Calculated properties

| Formula | Method | Atomic volume [Å³/atom] | experiment |
|---|---|---|---|
| pyrite-type RhTe₂ | DFT-PBEsol | 22.1 | volume = 22.27 Å³/atom (diffraction) |